Calculated properties

According to vdW-DF-C09, Pt₂HfS₃Se₃ (P3m1) has a volume per atom of 20.5 Å³/atom. At the PET-MAD-S 1.6 (machine-learned potential) level, Ag₃Ba₂Se₂Te₂ (I4/mmm) shows a volume per atom of 30.1 Å³/atom. According to EAM (force field), Pd₃Co₅ (R3m) (under an applied pressure of 10 GPa) has a volume per atom of 12.1 Å³/atom. According to MACE-MPA-0 (machine-learned potential), MgPb₂Se₃ (Immm) has a volume per atom of 27.2 Å³/atom. According to r2SCAN meta-GGA, SnTaTi₂ (P4₂/mmc) has a volume per atom of 18.1 Å³/atom. At the GGA-PBEsol level, CrFe3 (Pm-3n) (remark: doubtful) shows a volume per atom of 11.1 Å³/atom. At the r2SCAN+D3(BJ) level, PtTi₂Se₆ (C2/m) (under an applied pressure of 4.5 GPa) shows a volume per atom of 20.3 Å³/atom. According to HSE06 hybrid DFT, CdAuKS₂ (P2/c) has a volume per atom of 27.1 Å³/atom. According to r2SCAN meta-GGA, antiferrodistortive strontium titanate has a volume per atom of 12.0 Å³/atom. In experiments on it, the volume is 11.84 Å³/atom (diffraction). At the GGA-PBEsol level, ordered Ga₀.₂Al₀.₈P (I4̄m2) shows a volume per atom of 20.4 Å³/atom. At the r2SCAN meta-GGA level, Zn₆AgSc (Amm2) shows a volume per atom of 15.7 Å³/atom. According to GGA-PBEsol, Al₅Ni₄Co (P3m1) (under an applied pressure of 4 GPa) has a volume per atom of 12.1 Å³/atom. According to r2SCAN+rVV10, ZnAuPt₂Ba₄ (P6̄m2) has a volume per atom of 38.4 Å³/atom. According to r2SCAN meta-GGA, Al₆C₃N₂ (R3̄m) has a volume per atom of 11.2 Å³/atom. Measurements on Al6C3N2 (R-3m) find a volume of 11.08 Å³/atom (diffraction). According to MACE-MPA-0 (machine-learned potential), Ga₃InBP₅ (R3m) ((112̄0) plane strained biaxially by -2.25%) has a volume per atom of 19.6 Å³/atom. According to r2SCAN+rVV10, Sn₃MoS₄Se₄ (Pm) has a volume per atom of 24.2 Å³/atom. At the PET-MAD-S 1.6 (machine-learned potential) level, PdSrAs (P6̄m2) shows a volume per atom of 23.6 Å³/atom. At the r2SCAN+D3(BJ) level, As2S2Se (R-3m) (+1.5% biaxial strain in the (0001) plane) shows a volume per atom of 21.4 Å³/atom. At the MACE-MPA-0 (machine-learned potential) level, CoCaS₂O₈ (C2/m) (under uniaxial strain of -1% in the [100] direction) shows a volume per atom of 12.9 Å³/atom. According to r2SCAN meta-GGA, Sc2InS (R-3m) (+1.5% uniaxial strain along [1-100]) has a volume per atom of 21.0 Å³/atom. At the r2SCAN+D3(BJ) level, ZnBeSeTe (Pmm2) shows a volume per atom of 22.1 Å³/atom. At the GGA-PBEsol level, FeRuBa₂S₆ (Fm3̄m) shows a volume per atom of 20.4 Å³/atom. At the MACE-MPA-0 (machine-learned potential) level, BaAl2ZrO6 (R32) shows a volume per atom of 11.2 Å³/atom. At the PBEsol+D3(BJ) level, Li2CdSnS4 (I-42m) shows a volume per atom of 21.4 Å³/atom. Experiment gives Li2CdSnS4 (Pmn21) a volume of 22.48 Å³/atom (296 K, diffraction).